Calculated properties

Task: estimate the LAK result for TiW2NbC4 (Pmm2, orthorhombic).
Answer: volume 11 Å³ per atom

Q: What does PBE give for LiCo6Bi4 (P-6m2, hexagonal)?
A: The volume is 18 Å³ per atom.

Q: What does PBE give for ordered Ba0.5Sr0.5TiO3 (P4/mmm, tetragonal)?
A: The volume is 13 Å³ per atom.

Task: estimate the PBEsol result for Cs2CoSe2 (Ibam, orthorhombic) ((100) in-plane biaxial strain of -0.8%) (remark: not the ground state).
Answer: volume 33 Å³ per atom

Task: estimate the PET-MAD-S 1.6 (machine-learned potential) result for Zn3InGaO6 (R3m) (-3% uniaxial strain along [0001]).
Answer: volume 12 Å³ per atom

Task: estimate the LDA result for GaAl2P3 (P3m1).
Answer: volume 20 Å³ per atom

Q: What does PET-OMat-S (machine-learned potential) give for W6Cr7 (R-3m, rhombohedral) ((0001) in-plane biaxial strain of -0.75%)?
A: The volume is 14 Å³ per atom.

Q: What does PBEsol give for VCoSi (F-43m, cubic)?
A: The volume is 13 Å³ per atom.
Measurements on VCoSi (Pnma) find a volume of 12.23 Å³/atom (293 K, diffraction).

Q: What does LDA give for hexagonal BN (-0.8% [0001] uniaxial strain)?
A: The volume is 9 Å³ per atom.
When unstrained BN (P63/mmc) is measured, the volume is 9.04 Å³/atom (diffraction).

Task: estimate the PBEsol result for ordered Hg3Sb1.5As0.5 (R-3m, rhombohedral).
Answer: volume 29 Å³ per atom

Task: estimate the PBE+U result for SrPbTi2O6 (I4mm, tetragonal).
Answer: volume 13 Å³ per atom

Task: estimate the PBE result for La2ZnMoO6 (R-3, rhombohedral).
Answer: volume 13 Å³ per atom

Task: estimate the MACE-MPA-0 (machine-learned potential) result for ordered TiSi0.5Ge0.5 (C2/m, monoclinic).
Answer: volume 15 Å³ per atom

Task: estimate the SevenNet-l3i5 (machine-learned potential) result for Ni3O4 (Fd-3m).
Answer: volume 10 Å³ per atom

Task: estimate the LDA result for ordered W0.5Mo0.5Te2 (P-6m2, hexagonal) ((0001) in-plane biaxial strain of +0.8%).
Answer: volume 24 Å³ per atom

Task: estimate the GFN1-xTB (tight binding) result for 6H-SiC (P63mc) (+2% biaxial strain in the (0001) plane).
Answer: volume 12 Å³ per atom
Measurements on unstrained SiC (6-layer polytype, P63mc) find a volume of 10.36 Å³/atom (diffraction).

Task: estimate the PBEsol result for La3Ag (P63/mmc, hexagonal) (at 3 gigapascals).
Answer: volume 27 Å³ per atom

Q: What does LDA give for ZrCl4 (P2/c, monoclinic)?
A: The volume is 25 Å³ per atom.
As measured, it has a volume of 27.82 Å³/atom (diffraction).

Q: What does PET-OMat-S (machine-learned potential) give for Ti8CN7 (Cmmm) (+1% biaxial strain in the (001) plane)?
A: The volume is 10 Å³ per atom.

Task: estimate the MACE-MPA-0 (machine-learned potential) result for Zn6TeSe5 (R32).
Answer: volume 20 Å³ per atom

Q: What does MACE-MPA-0 (machine-learned potential) give for WO3 (P-421m) (+1% uniaxial strain along [110])?
A: The volume is 15 Å³ per atom.
When unstrained WO3 (P21/c) is measured, the volume is 13.24 Å³/atom (diffraction).

Q: What does MACE-MPA-0 (machine-learned potential) give for InAlPBi (R3m)?
A: The volume is 30 Å³ per atom.

Task: estimate the PBEsol result for CsFe2SiAs (I4mm) (spins alternating (100) planes).
Answer: volume 22 Å³ per atom

Q: What does PET-OMat-S (machine-learned potential) give for AuInSn3 (Cc) (-1.5% uniaxial strain along [001])?
A: The volume is 26 Å³ per atom.